{"compound": "ScZrIn₆", "space_group": "#123", "method": "PET-MAD-S 1.6 (machine-learned potential)", "remark": "without LO-TO splitting", "top zone-centre optical mode [1/cm]": 178}
{"compound": "HgPb₃Se₃Te", "space_group": "#160", "system": "pressurized to 2 GPa", "method": "r2SCAN", "remark": "without LO-TO splitting", "top zone-centre optical mode [1/cm]": 154}
{"compound": "Cd6Te5Se", "space_group": "Cm", "method": "MACE-MPA-0 (machine-learned potential)", "remark": "without LO-TO splitting", "top zone-centre optical mode [1/cm]": 160}
{"compound": "Cu₂CrS₄", "space_group": "#121", "system": "pressurized to 8 GPa", "method": "r2SCAN+rVV10", "remark": "without LO-TO splitting", "top zone-centre optical mode [1/cm]": 499}
{"compound": "Al3P2As", "space_group": "I-4m2", "method": "LDA", "remark": "without LO-TO splitting", "top zone-centre optical mode [1/cm]": 446}
{"compound": "SrAl2C2", "space_group": "P-3m1", "method": "r2SCAN", "remark": "without LO-TO splitting", "top zone-centre optical mode [1/cm]": 581}
{"compound": "Ca2RuZn6", "space_group": "P-3m1", "method": "PBEsol", "remark": "without LO-TO splitting", "top zone-centre optical mode [1/cm]": 228}
{"compound": "La₃GaO", "space_group": "#123", "method": "HSE06", "remark": "without LO-TO splitting", "top zone-centre optical mode [1/cm]": 334}
{"compound": "CdZn₂HgSeTe₃", "space_group": "#8", "system": "(001) plane strained biaxially by -1%", "method": "PET-OMAD-S+D3(BJ) (machine-learned potential)", "remark": "without LO-TO splitting", "top zone-centre optical mode [1/cm]": 208}
{"compound": "cubic boron nitride", "system": "+1.5% [110]/[001] shear strain", "method": "PBEsol", "remark": "without LO-TO splitting", "top zone-centre optical mode [1/cm]": 1067, "lab value": "unstrained BN (zinc blende, F-43m): highest zone-centre phonon = 1055 cm⁻¹ (UV Raman)"}
{"compound": "ordered HgSe₀.₅Te₀.₅", "space_group": "#156", "method": "r2SCAN", "remark": "without LO-TO splitting", "top zone-centre optical mode [1/cm]": 168}
{"compound": "Li₄HgN₂", "space_group": "#166", "method": "PBEsol", "remark": "without LO-TO splitting", "top zone-centre optical mode [1/cm]": 643}